crystal; space group; case; method; remark; result; experimental value
Bi2PbSnO6; R3; -; DFT (PBEsol); -; static dielectric constant ε_0 40; -
Ga2AlPSb2; Cm; As substituting for Sb, 1 in 10; DFT (r2SCAN); -; energy of substitution -0.5 eV; -
Ti2Ni; I4/mcm, #140; -; hybrid DFT (HSE06); -; mean density of states in a window of roughly ±0.4 eV centred on E_F 0.921 states/eV per atom; -
Rb2CdSe2O6; R-3m; As substituting for O, 1 in 24; DFT (r2SCAN); -; "net spin magnetisation per cell 1 μ_B; maximum spin magnetic moment on a single atom 0.409 μ_B"; -
Cu3Zn; Pm-3m; (111) surface, 8.4 Å film; DFT (PBEsol); -; surface energy γ 1.5 J/m^2; -
TiHf2NbO8; Cmmm, #65; (100) surface, t_film = 10.1 Å; DFT (PBEsol); -; surface energy γ 1.1 J/m^2; -
La2PTe; R3m, #160; -; hybrid DFT (HSE06); -; "mean density of states in a window of roughly ±0.2 eV centred on E_F 0.533 states/eV per atom; Fermi-surface average of v_F 3.803 10⁵ m/s"; -
Sc2AlN3; -; (100) film, about 11 Å thick ({211} on the underlying cubic axes), with Ga for the outermost Sc; DFT (PBEsol); -; mean density of states in a window of roughly ±0.2 eV centred on E_F 0.447 states/eV per atom; -
W2GaSi3; P4mm; neutral W vacancy (next to 4 Ga and 6 Si), 24-atom cell, from the pure elements; PET-MAD-S 1.6 (machine-learned potential); -; formation energy 2.9 eV; -
MoPtNi4; F-43m, #216; neutral Mo on the Ni site (Mo_Ni), supercell size: 24 atoms; r2SCAN+rVV10; -; mean density of states in a window of roughly ±0.4 eV centred on E_F 0.911 states/eV per atom; -
stannite Cu2CdGeS4; -; -; MACE-MPA-0 (machine-learned potential); -; atomic volume 20 Å³/atom; Cu2CdGeS4 (Pmn21): volume = 19.85 Å³/atom (diffraction)
ordered Sn0.25Ge0.75; R-3m, #166; Al incorporated on the Sn sublattice (Al_Sn), 1 in every 8 substituted; hybrid DFT (HSE06); -; mean density of states in a window of roughly ±0.4 eV centred on E_F 0.105 states/eV per atom; -
P2S3; Pmn2_1, #31; freestanding sheet, 4-layer; DFT (LDA); -; valence band maximum below the vacuum level 6.1 eV; -
Fe8Si; I4/mmm, #139; (101) surface, t_film = 12.5 Å; hybrid DFT (HSE06); doubtful: it includes the strain energy of another functional's geometry; surface energy γ -0.9 J/m^2; -
CoPt3Ni2; Cmmm, #65; (010) surface, t_film = 11.4 Å; WC; -; vacuum work function 5.2 eV; -
Hf4TiVN4; Cm, #8; -; hybrid DFT (HSE06); -; E_f -1.5 eV atom⁻¹; -